Computed values

Formula  Theory  G_Hill [GPa]  E_Hill [GPa]  Elastic modulus C11 [GPa]  Elastic modulus C12 [GPa]  Elastic modulus C13 [GPa]  measured
GaN (gallium nitride)  DFT-PBEsol  106.9  270.7  350.3  134.9  95.15  shear modulus = 121 GPa (wurtzite, single crystal, indentation), Young's modulus = 320 GPa, C11 = 390 GPa (wurtzite, single crystal, bulk), C12 = 145 GPa (single crystal, 300 K), C13 = 106 GPa (wurtzite)